DFT results

At the GFN1-xTB (tight binding) level, cubic boron arsenide (F-43m) (-1.5% [001] uniaxial strain) shows a calculated E_g of 1.03 eV. In experiments on unstrained BAs (zincblende, F-43m), the band gap is 1.83 eV (single crystal, UV-Vis transmission). At the hybrid DFT (HSE06) level, BiIn3P2 (I-4m2) shows a calculated E_g of 0.00 eV. According to r²SCAN+SOC, PtV8 (I4/mmm) has a calculated E_g of 0.00 eV. At the TPSS level, BrF2Na (P6_3/mmc) shows a calculated E_g of 1.99 eV. According to hybrid DFT (HSE06), ordered Mg0.2Cd0.8S (R3m) (-3.6% (11-20) biaxial strain) has a calculated E_g of 2.31 eV. At the r²SCAN+D3(BJ)-ATM level, chalcopyrite magnesium germanium arsenide shows a calculated E_g of 1.29 eV. According to hybrid DFT (HSE06), AlGeMo (P3_212) has a calculated E_g of 0.00 eV. At the AM05 level, FeGeZr2 (P2_1/m) shows a calculated E_g of 0.00 eV. According to DFT (r2SCAN), CaGeLa2N (P4/mmm) (same cell size and shape as CaLa2SnN) has a calculated E_g of 0.00 eV. According to DFT-PBEsol, F6HgInMo (P312) (same cell size and shape as MoZnInF6) has a calculated E_g of 0.00 eV. According to hybrid DFT (HSE06), AsSc4Se3 (Cmmm) (ε_biax = +3% in the (001) plane, all other strains zero) has a calculated E_g of 0.00 eV. At the SOGGA level, WMoRu2 (P4/mmm) shows a calculated E_g of 0.00 eV.